{"compound": "cadmium hydride CdH2", "space_group": "Fm-3m", "system": "(1 1 1) slab, 17.5 Å thick film", "method": "r2SCAN+D3(BJ)-ATM", "remark": "doubtful: the cells may differ in a second way, such as a distortion that only some of them made, so their differences needn't come from the stated change", "surface energy per unit area [J/m2]": -0.47}
{"compound": "Cd3ZnSSe3 (0 1 0)", "space_group": "Cm", "system": "4.2 Å thick film", "method": "WC", "ionization potential (IP) [eV]": 6.08}
{"compound": "GeSi3O8", "space_group": "C2", "system": "neutral Si vacancy (site 1 of 2), 24-atom cell", "method": "PBEsol", "net spin magnetic moment per cell [μ_B]": 4, "maximum site-projected spin moment [μ_B]": 0.760}
{"compound": "Cu3Au-type MnPt3", "system": "Va_Pt[0] center, 32 atoms per supercell", "method": "r2SCAN+rVV10", "remark": "doubtful", "net spin magnetic moment per cell [μ_B]": 35.95}
{"compound": "ScGaAl2O6", "space_group": "R3", "method": "LDA", "incompressibility [GPa]": 230}
{"compound": "ZrSiO4 (1 1 0)", "space_group": "I41/amd", "system": "9.4 Å thick film", "method": "PBEsol", "surface energy per unit area [J/m2]": 1.28}
{"compound": "InGaNAs", "space_group": "R3m", "method": "PBE", "remark": "doubtful", "Fermi velocity averaged over the Fermi surface [10⁵ m/s]": 3.694}
{"compound": "Pd6BiSb3Se4", "space_group": "Cm", "method": "r2SCAN", "theoretical band gap [eV]": 0.00}
{"compound": "InGaSSe", "space_group": "P3m1", "system": "Ge_Ga center (next to 1 Ga and 3 S), 1-in-8 replacement", "method": "PBE+D3(BJ)", "remark": "doubtful: the moment doesn't fit the electron count, so bands are partly filled on this k-mesh", "net spin magnetic moment per cell [μ_B]": 0.656, "maximum site-projected spin moment [μ_B]": 0.121}
{"compound": "C", "space_group": "R-3m", "system": "sheet, 1 layer", "method": "PW91", "remark": "doubtful", "WF [eV]": 4.28, "measured": "C (monolayer graphene, P63/mmc): work function 4.52 eV (monolayer, scanning Kelvin probe force microscopy)"}
{"compound": "InGaAsBi (11-20)", "space_group": "R3m", "system": "8.8 Å thick film", "method": "HSE06+D4", "ionization potential (IP) [eV]": 4.71}
{"compound": "Al3Ga2P3As2", "space_group": "Cm", "system": "Va_Al[0] center (next to 4 As), 30 atoms per supercell", "method": "PBEsol", "theoretical occupied-unoccupied gap [eV]": 0.000}
{"compound": "magnesium zinc oxide MgZnO2", "space_group": "R3m", "system": "(11-20) slab, 9.8 Å thick film", "method": "r2SCAN", "theoretical band gap [eV]": 2.32, "measured": "Mg0.5Zn0.5O (alloy): band gap 4.5 eV (film, metastable solid solution)"}
{"compound": "indium aluminum nitride InAl3N4", "space_group": "P3m1", "system": "(11-20) slab, 4.8 Å thick film", "method": "PBEsol", "E_vac − E_CBM [eV]": 4.16}
{"compound": "Ca3NP", "space_group": "Pnma", "method": "PBE", "cell volume per atom [Å^3/atom]": 21.2, "measured": "Ca3NP (Pm-3m): volume 21.16 Å³/atom (diffraction)"}
{"compound": "indium aluminum oxide InAl3O6", "space_group": "R3", "system": "In_Al[0] center (site 1 of 3), 40 atoms per supercell", "method": "PBEsol", "mean outward relaxation of the nearest neighbours around the defect [Å]": 0.165, "maximum host-atom displacement [Å]": 0.198}